Simulation summary

ordered AuI0.75Cl0.25 in No. 35
functional: r2SCAN+rVV10
static dielectric constant: 7.2

scheelite-type hafnium silicate
functional: r²SCAN
static dielectric constant: 13.9
experiment: HfSiO4 (I41/amd): static permittivity = 9.71 (powder, LCR meter at 1 MHz)

ordered Rb0.5K1.5O in No. 115
functional: r²SCAN
static dielectric constant: 8.6

tetragonal zirconium dioxide
functional: r²SCAN
static dielectric constant: 55.9
experiment: static permittivity = 26 (tetragonal, ceramic, 298 K, at 100 kHz)

LuHfTaO6 in Pc
functional: r²SCAN
static dielectric constant: 20.7

Al2VO3(OH)3 in No. 19
functional: PBEsol+U
static dielectric constant: 11.9

MnHfO3 in No. 161
functional: PBEsol+U
static dielectric constant: 22.1

PN2H (phospham) in No. 19
functional: r²SCAN
static dielectric constant: 6.4